Computed values

Ga<sub>7</sub>P<sub>3</sub>As<sub>4</sub> [No. 160]; HSE; formation energy -0.48 eV/atom
Cs2NiCl5 [I4mm], (100) surface, 10.8 Å film; HSE; ionization potential (IP) 7.40 eV
CaMn<sub>2</sub>As<sub>2</sub> [No. 164]; HSE; computed widest gap in the density of states around E<sub>F</sub> 1.125 eV; computed highest occupied to lowest unoccupied eigenvalue gap 1.125 eV; largest atomic spin magnetic moment 4.445 μB
Pd3In2As [Cmc21], (100) surface, 17.4 Å film; r²SCAN (remark: doubtful: the cells may differ in a second way, such as a distortion that only some of them made, so their differences needn't come from the stated change); density of states N(E) averaged over approximately E<sub>F</sub> ± 0.2 eV 0.387 states/eV per atom
Mo<sub>3</sub>Co<sub>3</sub>Al<sub>2</sub>(10-10) [No. 155], 4.0 Å thick film; GGA-PBEsol; γ<sub>surf</sub> 2.42 J/m^2
ordered In<sub>0.75</sub>Ga<sub>0.25</sub>P [No. 24], neutral antisite phosphorus on the indium sublattice (site 2 of 3), 32 atoms/cell; r²SCAN; computed widest gap in the density of states around E<sub>F</sub> 0.355 eV; computed highest occupied to lowest unoccupied eigenvalue gap 0.000 eV [expt.: In0.75Ga0.25P (P63mc): band gap = 1.6 eV (nanostructure, 10 K, photoluminescence assigned to band-to-band emission)]
B4P2AsSb [R3m]; PET-OMat-S (machine-learned potential); lowest zone-center optical phonon frequency (negative if imaginary) 95.49 1/cm
AgCu<sub>7</sub> [No. 123]; EAM (force field); cell volume per atom 12.5 Å³/atom
ordered Hf<sub>0.25</sub>Zr<sub>0.75</sub>S<sub>0.25</sub>Te<sub>1.75</sub> [No. 156], hafnium-site titanium, site fraction 1/4; r²SCAN+D3(BJ); lattice parameter a 3.927 Å; lattice constant c 26.58 Å; average distance from the dopant site to its 6 nearest neighbors 2.805 Å; volume change per atom -0.714 %
TaNbMoMn(110) [No. 99], 13.2 Å thick film; HISS; computed band gap 0.00 eV
Ra2PdO3 [Immm], neutral O vacancy (next to 2 Pd), 30-atom cell; GGA-PBEsol; density of states N(E) averaged over approximately E<sub>F</sub> ± 0.4 eV 0.391 states/eV per atom
CdIn<sub>2</sub>GeAs<sub>4</sub>(100) [No. 121], 15.1 Å thick film; GGA-PBEsol; γ<sub>surf</sub> 0.92 J/m^2